Simulation summary

Calculations on ScInBi2O6 (space group R3, no. 146) with DFT-r2SCAN yield a V/N of 14 A^3/atom. Calculations on WGeSi (space group Pm, no. 6) with DFT-r2SCAN yield a computed E_gap of 0.0 eV. With DFT (LDA), we obtain for Al6PAs5 (space group P3m1) (remark: without LO-TO splitting) a top zone-centre optical mode of 441 cm-1. Calculations on HfMoSe2Te2 (space group P2/m) with DFT-PBEsol (remark: doubtful: it relaxed to a cell whose proportions differ from the given one's by over 8%) yield a computed E_gap of 0.0 eV. Calculations on Na3YCl6 (space group R-3) with PBE0@PBE yield a computed min. direct gap of 7.808 eV. With PET-OMat-S (machine-learned potential), we obtain for HgTe (space group P3221) a wavenumber of the lowest-lying optical phonon at the Brillouin zone centre (negative if imaginary) of 18.90 cm-1. With DFT-r2SCAN, we obtain for manganese (Mn) (space group Fmmm, no. 69) a near-Fermi-level density of states (DOS, window half-width ≈ 0.4 eV) of 1.159 states/eV per atom and a maximum atom-resolved spin moment of 2.369 μ_B. In experiments on Mn (γ), the ordered moment is 2.3 μB (for Mn, antiferromagnetic state). With MACE-MPA-0 (machine-learned potential), we obtain for MgCuZn2O4 (space group Cm, no. 8) a wavenumber of the lowest-lying optical phonon at the Brillouin zone centre (negative if imaginary) of 84.69 cm-1. Calculations on wurtzite aluminum arsenide ([11-20] axis strained uniaxially by -2.4%) with PET-MAD-S 1.6 (machine-learned potential) yield an E(ε) − E(0) of 4.613 meV/atom and a uniaxial stress σ (positive in tension) of -2.742 GPa. With DFT-PBE, we obtain for WFe22B6 (space group F-43m, no. 216) a maximum atom-resolved spin moment of 2.620 μ_B. With r2SCAN+rVV10, we obtain for hcp yttrium (space group P63/mmc, no. 194) ([11-20] axis strained uniaxially by -1.5%) a near-Fermi-level density of states (DOS, window half-width ≈ 0.2 eV) of 1.869 states/eV per atom, a mean Fermi speed of 2.774 10⁵ m/s, an E(ε) − E(0) of 1.632 meV/atom and a uniaxial stress σ (positive in tension) of -1.025 GPa. Calculations on a two-dimensional (2D) nanosheet of W2S3Se with WC yield a computed E_gap of 1.8 eV. Calculations on TiTaSi2 (space group Pmmm, no. 47) (constrained to the TiVSi2 lattice) with DFT (LDA) (remark: without LO-TO splitting) yield a top zone-centre optical mode of 444 cm-1. With DFT-PBEsol, we obtain for ZrTiO4 (space group Pnc2) a length of lattice vector a of 5.008 Å, a unit-cell edge length b of 4.815 Å, a length of lattice vector c of 5.592 Å, a mass density of 5.002 g/cm3 and a mean nearest-neighbour distance of 1.910 Å. As measured, ZrTiO4 (orthorhombic, Pbcn) has a density of 5.15 g/cm³ (theoretical density from unit cell). Calculations on a two-dimensional (2D) nanosheet of copper(II) fluoride (CuF2) (in-plane εxx = εyy = +1.2%) with RPBE+D3 yield a hole effective mass (harmonic mean over directions) of 2.033 mₑ and a maximum atom-resolved spin moment of 0.690 μ_B. With DFT-PBEsol, we obtain for K2TaNbO6 (space group P4mm) (remark: doubtful) an electron effective mass of 0.40 mₑ. Calculations on Sn3Ge3N8 (space group R3, no. 146) (biaxial ε∥ = -0.8%, (0001) plane) with vdW-DF-cx yield a computed E_gap of 0.8 eV. Calculations on HfSi3C3Sn (space group Cm, no. 8) with PET-OMat-S (machine-learned potential) (remark: without LO-TO splitting) yield a top zone-centre optical mode of 798 cm-1. With CHGNet 0.3.0+D3(BJ) (machine-learned potential), we obtain for Cd2SeS (space group P-4m2, no. 115) (+2% [100] uniaxial strain, lateral dimensions fixed) (remark: without LO-TO splitting) a top zone-centre optical mode of 212 cm-1. Calculations on BaMg2Sb2 (space group Cmc21, no. 36) with DFT-PBEsol (remark: doubtful) yield a near-Fermi-level density of states (DOS, window half-width ≈ 0.2 eV) of 0.077 states/eV per atom. Calculations on Cs2CuSbBr6 (space group P4/mmm, no. 123) with PET-OMAD-S (machine-learned potential) yield a bulk modulus of 27 GPa. Calculations on NbCo2Al (space group P4/mmm) with DFT (LDA) yield a near-Fermi-level density of states (DOS, window half-width ≈ 0.2 eV) of 0.738 states/eV per atom and a mean Fermi speed of 3.835 10⁵ m/s. Calculations on Fe6CoPdNi2 (space group P4mm, no. 99) ([100] axis strained uniaxially by -3%) with DFT-PBEsol yield a magnetic moment per atom of 1.9 μ_B/atom. Calculations on sodium iron trifluoride (NaFeF3) (space group Cmcm, no. 63) (ferromagnetic configuration) with PBEsol+U yield a maximum atom-resolved spin moment of 3.600 μ_B. Experimentally, NaFeF3 (Pnma) has an ordered moment of 4.242 μB (for Fe, powder neutron diffraction). Calculations on a two-dimensional (2D) nanosheet of WReS3Se (+3% in-plane uniaxial strain perpendicular to the shortest lattice vector) with MACE-MPA-0 (machine-learned potential) yield an E(ε) − E(0) of 8.667 meV/atom and a uniaxial stress (tension positive) of 3.117 N/m. With PET-OMat-S (machine-learned potential), we obtain for Li2HfMoO6 (space group R3) (-1.6% biaxial strain in the (0001) plane) a V/N of 11 A^3/atom. With DFT-PBEsol, we obtain for TlCu2TaS4 (space group Ama2, no. 40) (+2.4% (001) biaxial strain, out-of-plane dimension fixed) an E(ε) − E(0) of 2.085 meV/atom and a mean biaxial stress (tension positive) of 0.680 GPa. With rigid-ion Morse (force field), we obtain for Ca6ZnCoTi2O12 (space group R32, no. 155) a wavenumber of the lowest-lying optical phonon at the Brillouin zone centre (negative if imaginary) of 105.4 cm-1. With MS2, we obtain for AgCu2In (space group F-43m, no. 216) (under 6 GPa pressure) a V/N of 14 A^3/atom. With DFT-PBEsol, we obtain for CsCl-type RuSi (space group Pm-3m) (-4.5% uniaxial strain along [001], other dimensions held) (remark: without LO-TO splitting) a top zone-centre optical mode of 280 cm-1. Calculations on Cr2PAs (space group Pmn21) with MACE-MPA-0 (machine-learned potential) (remark: without LO-TO splitting) yield a top zone-centre optical mode of 319 cm-1. Calculations on CdSnO3 (space group C2/m) (-1% biaxial strain in the (010) plane) with DFT (LDA) yield a computed min. direct gap of 0.528 eV. Experiment gives unstrained CdSnO3 (Pnma) a band gap of 3.0 eV (powder).